Computed values

formula	symmetry	system	measured	theory	remark	volume per atom [Å^3/atom]
Cs2LiIrO6	Fm-3m	-	-	MACE-MPA-0 (machine-learned potential)	-	16.5
intermetallic CdCu₈	I4/mmm, #139	-	-	DFT (r2SCAN)	-	12.4
B₂Ga₂N₅Y	R3m, #160	-	-	DFT (r2SCAN)	-	10.3
intermetallic CuAuSn	I4/mmm, #139	+2.4% strain applied along the [100] axis	-	SevenNet-l3i5 (machine-learned potential)	-	19.0
BBaO₅P	P3₂21, #154	-	volume 12.92 Å³/atom (diffraction)	DFT (LDA)	-	12.3
Co₂O₇P₂	P2₁/c, #14	-	volume 10.72 Å³/atom (293 K, diffraction)	DFT (r2SCAN)	-	10.7
tantalum tungsten molybdenum arsenide (TaW₄MoAs₆)	P3m1, #156	-0.8% strain applied along the [0001] axis	-	DFT (r2SCAN)	-	17.7
C₄₆H₅₄Si₂	P1̄, #2	-	volume 9.48 Å³/atom (123 K, diffraction)	vdW-DF-C09	doubtful: the cell isn't fully relaxed	9.0
vanadium tungsten silicide (VW₂Si₆)	Immm, #71	-	-	DFT-PBEsol	-	13.1
wolframite-type MgMoO₄	-	-	MgMoO4 (C2/m): volume 13.23 Å³/atom (293 K, diffraction)	DFT (r2SCAN)	-	10.9
chromium cobalt palladium nitride (CrCo₂PdN)	P4/mmm, #123	-	-	DFT (r2SCAN)	-	11.3
niobium zirconium tungsten carbide (NbZrW₂C₄)	P1̄, #2	-	-	DFT-PBEsol	-	10.9